{"compound": "LiMo3Te3I", "space_group": "No. 2", "system": "spin polarisation off", "method": "r²SCAN+D4", "average volume per atom [Å³ per atom]": 24.4}
{"compound": "LiTaH4", "space_group": "No. 141", "method": "r2SCAN meta-GGA", "average volume per atom [Å³ per atom]": 7.4}
{"compound": "Pd5SbAs", "space_group": "No. 123", "method": "r2SCAN meta-GGA", "average volume per atom [Å³ per atom]": 16.4, "measured": "Pd5SbAs (Fd-3m): volume = 16.53 Å³/atom (diffraction)"}
{"compound": "AlO(CNO)", "space_group": "Pmmn", "method": "r²SCAN+D4", "average volume per atom [Å³ per atom]": 12.4}